DFT results

r²SCAN run on monoclinic Rb2MgB2O5 in No. 5 finished: computed band gap = 3.99 eV
HSE run on monoclinic bismuth sesquioxide in No. 5 finished: energy of formation = -1.08 eV per atom [experiment: Bi2O3 (monoclinic, P21/c): formation enthalpy = -574 kJ/mol (298 K)]
r²SCAN, harmonic run on ThNi5 in P6/mmm finished: lowest optical phonon at Γ (negative if imaginary) by r2SCAN = 66 cm⁻¹, highest phonon at Γ without the LO shift by r2SCAN = 308 cm⁻¹, lowest phonon among the waves that double the cell (negative if imaginary) by r2SCAN = 49 cm⁻¹, most imaginary phonon (negative, or 0 if there is none) by r2SCAN = 0 cm⁻¹, top of the phonon spectrum by r2SCAN = 333 cm⁻¹, mean phonon frequency by r2SCAN = 173 cm⁻¹
r²SCAN run on orthorhombic MnFe7Co3Al in No. 25 finished: shear modulus = 93 GPa, Young's modulus = 236 GPa
r²SCAN+rVV10 run on trigonal CsPa3O2N4 in No. 164 finished: volume = 16.0 Å³ per atom
r²SCAN run on Cu18Au6TlTe in Amm2 finished: energy of formation = -0.03 eV per atom
r²SCAN+rVV10 run on BaHI in P4/nmm finished: volume = 28.5 Å³ per atom [experiment: volume = 30.56 Å³/atom (diffraction)]
r²SCAN run on tetragonal Zn2TiGeN4 in No. 82 finished: density = 5.46 g/cm³, energy above competing phases = 26 meV/atom, cohesive energy = 4.49 eV/atom
r²SCAN run on tetragonal Fe2AlB2 in No. 127 finished: largest atomic moment = 1.57 μB, magnetisation = 0.79 T, size of the spin polarisation at Fermi level = 86 %, lead of parallel spins over the best other order = 64 meV per magnetic atom [experiment: Fe2AlB2 (Cmmm): ordered moment = 1.19 μB (powder, for Fe, 2 K, saturation magnetization per Fe atom); FeAl0.5B (alloy, Cmmm): saturation moment per atom = 0.488 μB (5 K, SQUID saturation magnetization)]
r²SCAN run on triclinic Ba7Ir2O13 in No. 2 finished: computed least direct gap = 0.95 eV
HSE run on rhombohedral Li2TlMgSbSe4 in No. 160 finished: computed least direct gap = 1.02 eV
HSE run on tetragonal Li3Zn4AsS8 in No. 81 finished: computed band gap = 1.79 eV
r²SCAN run on Hf2ZrCN2 in C2/c finished: energy of formation = -1.68 eV per atom
r²SCAN+rVV10 run on rhombohedral InHf2ZrS6 (0001) surface in No. 148 finished: surface energy = 0.14 J/m²
r²SCAN run on tetragonal TiNi15Si4 in No. 123 finished: density = 8.16 g/cm³, energy above competing phases = 5 meV/atom, cohesive energy = 5.10 eV/atom, states at Fermi level = 0.48 per eV per atom
rev-vdW-DF2 run on monoclinic MoTeSe in No. 14 finished: volume = 23.8 Å³ per atom